Simulation summary

Task: estimate the DFT-r2SCAN result for Hf2ZrSiO8 in I-4m2 (+1.5% biaxial strain in the (001) plane, other dimensions held).
Answer: hole mass (harmonic mean over directions) 3.223 m_e, energy relative to the unstrained cell 6.994 meV/atom and mean in-plane stress, positive in tension 6.606 GPa

Task: estimate the rigid-ion Morse (force field) result for Zr3GeO8 in P-4m2 (remark: doubtful).
Answer: volume 10.6 Å³/atom
Experimentally, Zr3GeO8 (I-42m) has a volume of 10.91 Å³/atom (diffraction).

Task: estimate the DFT-PBEsol result for rhombohedral SnZnSe2 in R-3m.
Answer: volume 22.2 Å³/atom

Q: What does GFN1-xTB (tight binding) give for monoclinic ordered Si0.5Ge0.5 in Pm ((001) plane strained biaxially by +2%, remaining dimensions unchanged) (remark: doubtful: the gap is so narrow that the bands may be crossed or inverted)?
A: The calculated band gap is 0.12 eV.
Experimentally, Si0.5Ge0.5 (alloy, amorphous) has an optical gap of 1.43 eV (film, hydrogenated a-Si,Ge:H, about 50 at.% Ge, magnetron sputtered, Tauc plot).